Calculated properties

According to DFT (PBEsol), W2IrPt (Pmm2) has a N(E) within ~0.2 eV of EF of 0.472 states/eV per atom, a mean magnitude of the group velocity on the Fermi surface of 5.555 10⁵ m/s, a GH of 196.7 GPa, a VRH Young's modulus of 496.9 GPa, a Poisson's ratio (Hill) of 0.263 and a polycrystalline longitudinal sound velocity of 5.388 km/s.

At the DFT (PBE) level, Fe2AlB2 (Cmmm) (+1% biaxial strain in the (100) plane) shows a lattice parameter along the a axis of 2.897 angstrom, a b-axis length of 11.13 angstrom, a lattice parameter c of 2.881 angstrom, a D_calc of 5.729 g/cm^3, a mean nearest-neighbour (NN) spacing of 2.016 angstrom and a shortest Al nearest-neighbour distance of 2.297 angstrom. In experiments on Fe2AlB2 (Cmmm), a = 2.923, b = 11.046, c = 2.875 Å (diffraction, on the paper's own axes).